Computed values

formula & symmetry & case & method & remark & result & measured \\
\hline
InSiTe$_{3}$ & - & phosphorus-for-silicon substitution (PSi) in a sheet, 1 in 6 & r²SCAN & - & a-axis lattice constant 7.144 Å; thickness between the outermost atoms 3.835 Å; ⟨d⟩ from the doped site to its 4 NNs 2.461 Å; per-atom area change ΔA/A$_{0}$ 0.721 % & - \\
TiMo$_{6}$CrN$_{8}$ (titanium molybdenum chromium nitride) & P$\bar{1}$, No. 2 & - & r²SCAN & - & a-axis lattice constant 2.842 Å; cell length b 4.912 Å; length of lattice vector c 11.49 Å & - \\
Rh2O3(II)-type iron sesquioxide & Pbcn, No. 60 & nickel-for-iron substitution (NiFe), 1 in 16 & r²SCAN & doubtful: the run may have ended in a false, metastable or unconverged electronic or spin state & a-axis lattice constant 7.224 Å; cell length b 4.976 Å; length of lattice vector c 5.146 Å; ⟨d⟩ from the doped site to its 6 NNs 2.046 Å; relative change in volume per atom -7.700 % & - \\
intermetallic TaMo & P4mm, No. 99 & - & r²SCAN & - & a-axis lattice constant 3.203 Å; length of lattice vector c 9.759 Å & - \\
intermetallic Au$_{2}$AgIn$_{2}$ & Pmmn, No. 59 & - & GGA-PBEsol & - & a-axis lattice constant 4.590 Å; cell length b 4.639 Å; length of lattice vector c 9.686 Å; crystallographic density D$_{x}$ 11.78 g/cm3; average nearest-neighbour interatomic distance 2.792 Å; shortest interatomic contact 2.748 Å & - \\
HfZrTi2N4 & R-3m & - & r²SCAN & - & a-axis lattice constant 3.125 Å; length of lattice vector c 30.35 Å & - \\
Cs2VF6 & Fm-3m & Fe substituting for V, 1 in 4 & r²SCAN & - & a-axis lattice constant 9.021 Å; ⟨d⟩ from the doped site to its 6 NNs 1.945 Å; relative change in volume per atom 1.414 % & - \\
CaIrAl$_{4}$Si$_{2}$ (calcium iridium aluminum silicide) & P4/mmm, No. 123 & tantalum-for-calcium substitution (TaCa), 1 in 4 & r²SCAN & - & a-axis lattice constant 4.081 Å; length of lattice vector c 8.406 Å; ⟨d⟩ from the doped site to its 16 NNs 3.225 Å; relative change in volume per atom -2.538 % & - \\
BaPd$_{3}$Ge (barium palladium germanide) & Imma, No. 74 & - & r²SCAN & - & a-axis lattice constant 5.770 Å; cell length b 9.383 Å; length of lattice vector c 8.050 Å & - \\
In$_{6}$NP$_{5}$ & Pmm2, No. 25 & - & r²SCAN & - & a-axis lattice constant 4.064 Å; cell length b 12.29 Å; length of lattice vector c 5.713 Å & - \\
Mn$_{6}$CoGe (manganese cobalt germanide) & C2/m, No. 12 & - & r²SCAN & doubtful & a-axis lattice constant 7.173 Å; cell length b 4.143 Å; length of lattice vector c 7.181 Å; crystallographic density D$_{x}$ 7.611 g/cm3; average nearest-neighbour interatomic distance 2.491 Å; average distance from Mn to its 8 nearest neighbors 2.539 Å & - \\
intermetallic Li$_{2}$PtAl & F$\bar{4}$3m, No. 216 & - & r²SCAN & - & a-axis lattice constant 6.014 Å & a = 5.996 Å (diffraction) \\